Computed values

Q: What does mBEEF give for the (100) facet of monoclinic magnesium sesquicarbide (Mg₂C₃) (C2/m) (9.3 Å thin film)?
A: The computed minimum direct energy gap is 1.471 eV.

Q: What does DFT-PBEsol give for the (001) facet of low cristobalite (silica) (12.3 Å thin film)?
A: The computed minimum direct energy gap is 3.741 eV.
Measurements on bulk SiO2 (P42/mnm) find an optical gap of 8.75 eV (single crystal, 290 K, optical absorption threshold).

Task: estimate the DFT (LDA) result for the (100) facet of monoclinic Zn₆S₅Te (C2) (5.8 Å thin film).
Answer: computed minimum direct energy gap 1.855 eV

Q: What does BLYP give for the (101̄0) facet of beta-beryllium nitride (7.4 Å thin film)?
A: The computed minimum direct energy gap is 2.923 eV.
In experiments on Be3N2 (Ia-3), the band gap is 3.8 eV (film, ellipsometry).

Q: What does HISS give for the (101) surface of Pb2SeTe (I41/amd) (11.2 Å film)?
A: The computed minimum direct energy gap is 1.354 eV.
Experiment gives bulk PbSe0.5Te0.5 (alloy, Fm-3m) a band gap of 0.3 eV (300 K, optical gap).

Q: What does DFT (LDA) give for the (112̄0) facet of rhombohedral Cd₃Mg₂S₄Se (R3m) (8.2 Å thin film)?
A: The computed minimum direct energy gap is 2.066 eV.

Q: What does DFT-PBEsol give for the (001) surface of In2O3 (C2/m) (13.2 Å film)?
A: The computed minimum direct energy gap is 0.840 eV.
In the lab, bulk In2O3 (cubic bixbyite, Ia-3) shows a band gap of 2.7 eV (single crystal, photoemission).

Task: estimate the DFT-PBEsol result for the (100) facet of tetragonal Sn₄GeSe₅ (I4) (13.9 Å thin film).
Answer: computed minimum direct energy gap 0.444 eV

Q: What does DFT (r2SCAN) give for post-perovskite MgGeO3 (Cmcm)?
A: The computed minimum direct energy gap is 3.690 eV.
Experimentally, MgGeO3 (Pbca) has an optical gap of 5.68 eV (polycrystal, 295 K, diffuse reflectance).

Task: estimate the optB86b-vdW result for Pb2Sn2SeTe3 (C2/m).
Answer: computed minimum direct energy gap 0.257 eV

Q: What does hybrid DFT (HSE06) give for the (100) surface of Ba2MgAs2 (Cmc21) (9.1 Å film)?
A: The computed minimum direct energy gap is 1.028 eV.

Q: What does r2SCAN+rVV10+SOC give for a nanosheet of rhombohedral uranyl fluoride (UO₂F₂) (R3̄m) (1-layer slab)?
A: The computed minimum direct energy gap is 2.256 eV.